AM05 predicts that tetragonal VMg4O5 (I4/m) (uud state) has a max. atomic spin moment ms of 2.086 μ_B and a relative energy (FM start = 0) of -68.78 meV per V atom.

PET-MAD-S 1.6 (machine-learned potential) gives hexagonal AgSrSb (P-6m2) a Hill-averaged shear modulus GH of 27.91 GPa, an isotropic Young's modulus in the Voigt–Reuss–Hill (VRH) scheme of 68.80 GPa, a C11 of 106.5 GPa, a C12 of 37.56 GPa, a C13 of 16.99 GPa and a C33 of 56.28 GPa.

PET-OMAD-S (machine-learned potential) predicts that monoclinic Zn3Au2Sc2 (C2/m) has a bulk modulus of 104 GPa.

r2SCAN predicts that rhombohedral Co6Nb7 (R-3m) (+2% [1-100] uniaxial strain) has an average DOS within approximately ±0.4 eV of the Fermi level of 1.010 states/eV per atom, a strain energy per atom of 4.899 meV atom⁻¹ and a stress along the uniaxial loading direction (positive for tension) of 5.895 GPa.

HSE06 gives tetragonal Al4SnRhSc (P4/mmm) (-0.5% biaxial strain parallel to (100)) a theoretical E_gap of 0.00 eV.

r2SCAN+SOC gives tetragonal ZnCu2Sc3 (P4/mmm) a formation energy of -0.33 eV per atom.

RPA@r2SCAN gives Hf3TaN (Pm-3m) a formation energy of -0.69 eV per atom.

r2SCAN gives MgNiSn2O6 (R3) (spins alternating (10-11) planes) a magnetization M of 0.00 μ_B/atom.

LDA (VWN) predicts that ZrSc3N4 (Pm-3m) has a theoretical E_gap of 0.00 eV.

LDA+U+SOC predicts that SrMnO3 (R-3c) (remark: not the ground state) has a magnetization M of 0.61 μ_B/atom.

MACE-MPA-0 (machine-learned potential) gives hexagonal CuPt5 (P-62m) a bulk modulus of 209 GPa.

rev-vdW-DF2 predicts that SrBi2S4 (R-3m) has a theoretical minimum direct energy gap of 0.950 eV.

r2SCAN gives tetragonal ZrV4C4 (I4/m) a ρ of 5.891 g/cm3, a mean nearest-neighbour (NN) spacing of 1.995 angstrom, an a-axis lattice constant of 6.865 angstrom, a c lattice constant of 4.104 angstrom and an average nearest-neighbor distance at the 5-coordinate V site of 2.071 angstrom.

TASK predicts that tetragonal SnNbTiHf (P4mm) (biaxially strained by +1.6% in the (001) plane, cell otherwise fixed) has an average DOS within approximately ±0.2 eV of the Fermi level of 0.561 states/eV per atom and a ⟨vF⟩ of 4.290 10⁵ m/s.

r2SCAN predicts that YZnPb (P63/mmc) (-1.5% biaxial strain in the (11-20) plane) has an a-axis lattice constant of 4.488 angstrom, a c lattice constant of 16.04 angstrom, a ρ of 8.473 g/cm3, a mean nearest-neighbour (NN) spacing of 2.823 angstrom, a shortest Zn nearest-neighbour distance of 2.706 angstrom and a first-shell Zn bond distance (max.) of 2.947 angstrom.

MACE-MPA-0 (machine-learned potential) predicts that rhombohedral ordered CoAsTe0.75Se0.25 (R3) has a cell volume per atom of 17.9 Å3/atom.

HSE06 gives monoclinic Ni2PtCo3 (P2/m) (+2.25% [010] uniaxial strain) an average DOS within approximately ±0.2 eV of the Fermi level of 0.285 states/eV per atom, a spin polarization near EF of -31.82 % and a max. atomic spin moment ms of 2.249 μ_B.

r2SCAN+rVV10 gives orthorhombic ordered Hf0.5Zr1.5MoGe2 (Amm2) an average DOS within approximately ±0.2 eV of the Fermi level of 0.293 states/eV per atom.

PBE+U gives cubic CrIrBa2O6 (Fm-3m) a max. atomic spin moment ms of 2.790 μ_B.

HSE06 gives tetragonal AlCu2BSe4 (I-4) a cell volume per atom of 19.4 Å3/atom.

LDA gives trigonal HgMg5S4Se2 (P3m1) a hole conductivity effective mass (directional harmonic mean) of 0.447 m0.

HSE06 predicts that rhombohedral Zn3Cd4S6Se (R3m) has a formation energy of -0.79 eV per atom.

HSE03 gives hexagonal CuAuBa2As2 (P-6m2) (under an applied pressure of 8 GPa) an average DOS within approximately ±0.2 eV of the Fermi level of 0.036 states/eV per atom.

PBEsol gives orthorhombic ordered ZnTe0.75S0.25 (Amm2) a theoretical minimum direct energy gap of 0.653 eV.

PET-MAD-S 1.6 (machine-learned potential) predicts that tetragonal SnAu2MgSe4 (I-4) has a lowest optical phonon frequency at Γ (imaginary shown as negative) of -36.61 cm-1.

PET-MAD-S 1.6 (machine-learned potential) predicts that CsTcBr6 (R-3m) has a cell volume per atom of 34.7 Å3/atom.

CHGNet 0.3.0 (machine-learned potential) gives tetragonal Ti3Hf2CN4 (I4mm) (-3% biaxial strain parallel to (110)) a cell volume per atom of 10.3 Å3/atom.

r2SCAN gives tetragonal USb2 (uranium diantimonide) (P4/nmm) (remark: not the ground state) a cell volume per atom of 27.9 Å3/atom. In the lab, USb2 (P4/nmm) shows a volume of 26.59 Å³/atom (diffraction).

revTPSS gives KBa2O6I (R-3) an effective mass of electrons of 0.55 m0.

r2SCAN gives tetragonal Al4CoRu3La2 (P-4m2) a cell volume per atom of 18.8 Å3/atom.

GFN1-xTB (tight binding) gives tetragonal CdPb3Se4 (P4/mmm) (-1.5% [110] uniaxial strain) a cell volume per atom of 25.5 Å3/atom.

PBEsol gives tetragonal ordered Al0.8Ga0.2As (I-4) a formation energy of -0.41 eV per atom.